{"formula": "cubic At1 Ba2 Bi1", "sg": "Fd-3m, No. 227", "xc": "r2SCAN+rVV10", "average volume per atom [Å³ per atom]": 48}
{"formula": "tetragonal Al4 Au4 Ba1", "sg": "I4/m, No. 87", "case": "spin-restricted", "xc": "r2SCAN", "ρ [g/cm³]": 8.98, "cohesive energy per atom [eV atom⁻¹]": 3.83, "total DOS at the Fermi energy [per eV per atom]": 0.297}
{"formula": "tetragonal Ga3 La1 Mn1", "sg": "I-4m2, No. 119", "xc": "r2SCAN", "heat of formation [eV atom⁻¹]": -0.6}
{"formula": "demicheleite-(I) (BiSI)", "sg": "Pnma", "observed": "band gap = 1.63 eV (band-edge photoluminescence peak at room temperature)", "xc": "DD-r2SCANH with spin-orbit coupling", "calculated bandgap energy [eV]": 1.8}
{"formula": "tetragonal B2 C1 Ir2 La1", "sg": "I4/mmm, No. 139", "xc": "PBE", "net magnetic moment μ [μ_B/atom]": 0.0}
{"formula": "cubic Cr1 Eu1 O3", "sg": "Pm-3m, No. 221", "xc": "PBE", "average volume per atom [Å³ per atom]": 11}
{"formula": "hexagonal Pt1 Tc2", "sg": "P-62m, No. 189", "xc": "PBE", "heat of formation [eV atom⁻¹]": -0.2}
{"formula": "BaMnRuSb2", "sg": "P4/nmm", "xc": "r2SCAN", "elastic shear modulus [GPa]": 26, "Young modulus [GPa]": 66}